DFT results

Compound, Symmetry, Method, B0 [GPa], measured
BaCuScS3 (barium copper scandium sulfide), Cmcm, r2SCAN, 65, -
B2 SrO, -, r2SCAN, 102, "SrO (Fm-3m): bulk modulus = 91 GPa (powder, high-pressure X-ray diffraction)"
Pb2ZrTiO6 (lead zirconium titanium oxide), P4mm, r2SCAN+rVV10, 123, "PbZr0.5Ti0.5O3 (alloy): bulk modulus = 76 GPa (ceramic, sample possibly porous)"
Nb2BN, Cmcm, r2SCAN, 299, -